Computed values

crystal & space group & method & result & measured \\
\hline
LiV2O4 & Imma & r2SCAN+U & calculated VBM–CBM gap 0.08 eV & - \\
rhombohedral TiPtF6 & R-3 & r2SCAN & mean atomic volume 13.7 Å3/atom & - \\
inverse spinel copper cobaltite & Imma & r2SCAN+rVV10 & E_form -1.15 eV per atom & - \\
cubic Co3YB & Pm-3m & r2SCAN & magnetic moment 0.00 Bohr magnetons per atom & - \\
Ba2EuI4Cl2 & C2/c & PBE & mean atomic volume 53.4 Å3/atom & - \\
hexagonal BaLiAs & P-6m2 & r2SCAN+rVV10 & density ρ 4.52 g/cc; signed distance to the hull of all other phases (positive above) 44 meV per atom; crystal binding energy relative to isolated atoms 3.45 eV per atom & - \\
orthorhombic arsenous chloride & P212121 & r2SCAN+rVV10 & crystal lattice energy 60.2 kJ/mol & - \\
Ba2MgHg3Bi4 & P-4m2 & r2SCAN+rVV10 & density ρ 8.98 g/cc; crystal binding energy relative to isolated atoms 2.35 eV per atom; electronic density of states at the Fermi level N(EF) 0.138 per eV per atom & - \\
orthorhombic TiK2F5 & Pmmm & r2SCAN+U & magnetic moment 0.00 Bohr magnetons per atom & - \\
rhombohedral strontium nitride bromide & R-3m & r2SCAN+rVV10 & mean atomic volume 24.1 Å3/atom & volume 24.37 Å³/atom (diffraction) \\
tsumoite (bismuth monotelluride) & - & r2SCAN+rVV10 & B0 32 GPa & - \\
Zr2TaTe2 & I4/mmm & r2SCAN+rVV10 & mean atomic volume 24.3 Å3/atom & - \\
tetragonal ReMnO2Cl4 & I4/m & r2SCAN+rVV10 & magnetic moment 0.00 Bohr magnetons per atom & - \\
tetragonal Rh5MnMg2B2 & P4/mbm & r2SCAN & largest atom-resolved magnetic moment 3.84 μ_B; magnetic polarization J 0.00 T; unsigned degree of spin polarisation at EF 0.0 %; energy gain of the FM state over the most stable alternative spin configuration -80 meV per magnetic atom & - \\
cubic sodium hexafluorophosphate & Fm-3m & r2SCAN0 & calculated smallest valence-to-conduction band separation at the same k-point 11.34 eV; density ρ 2.43 g/cc; signed distance to the hull of all other phases (positive above) 5 meV per atom & density 2.505 g/cm³ (cubic) \\
cubic caesium antimonide & Pm-3m & r2SCAN+rVV10 & density ρ 1.99 g/cc; crystal binding energy relative to isolated atoms 1.55 eV per atom; electronic density of states at the Fermi level N(EF) 0.515 per eV per atom & Cs3Sb (cubic): density 4.4 g/cm³ \\
ilmenite-type MnCoO3 & - & PBE+U & magnetic moment 0.00 Bohr magnetons per atom & saturation moment per atom 0.144 μB (ilmenite, extrapolated to 0 K and infinite field) \\
tetragonal Be2ThKAs3 & I4mm & PBE & magnetic moment 0.00 Bohr magnetons per atom & - \\
K4Ta3NbO12 & Im-3m & r2SCAN & magnetic moment 0.00 Bohr magnetons per atom & - \\
monoclinic Te2Se & C2 & r2SCAN+rVV10 & magnetic moment 0.00 Bohr magnetons per atom & - \\
La6YPd3 & P63mc & PBE & magnetic moment 0.00 Bohr magnetons per atom & - \\
Na3Cr4O12 & R3 & HSE06 & Eg (HSE06) 3.05 eV & - \\
orthorhombic Ga2CuHf2Y & Cmcm & r2SCAN & B0 99 GPa & - \\
hexagonal PbCa2Cl6 & P-6 & r2SCAN+rVV10 & density ρ 4.01 g/cc; signed distance to the hull of all other phases (positive above) 34 meV per atom; crystal binding energy relative to isolated atoms 4.04 eV per atom & - \\
triclinic V8Cr2O11 & P-1 & r2SCAN+U & largest atom-resolved magnetic moment 2.41 μ_B; magnetic polarization J 0.00 T; energy gain of the FM state over the most stable alternative spin configuration -262 meV per magnetic atom & - \\
orthorhombic TlNa5O4 & P21212 & r2SCAN & magnetic moment 0.00 Bohr magnetons per atom & - \\
hexagonal Al3Ca2NaSi3 & P-62m & r2SCAN & magnetic moment 0.00 Bohr magnetons per atom & - \\
tetragonal Co2YBaO5 & P4mm & r2SCAN+U & largest atom-resolved magnetic moment 2.72 μ_B; magnetic polarization J 0.23 T; unsigned degree of spin polarisation at EF 45 %; energy gain of the FM state over the most stable alternative spin configuration -77 meV per magnetic atom & - \\
monoclinic LuNaCl4 & P2/c & r2SCAN+rVV10 & E_form -2.47 eV per atom & - \\
Ta3WMoC4 & R3m & r2SCAN & E_form -0.46 eV per atom & - \\
tetragonal lithium iron arsenide & I-4m2 & r2SCAN & mean atomic volume 16.5 Å3/atom & LiFeAs (P4/nmm): volume 14.94 Å³/atom (100 K, diffraction) \\
TlCrCl3 & I4/mcm & r2SCAN+U & density ρ 4.83 g/cc; signed distance to the hull of all other phases (positive above) 6 meV per atom & - \\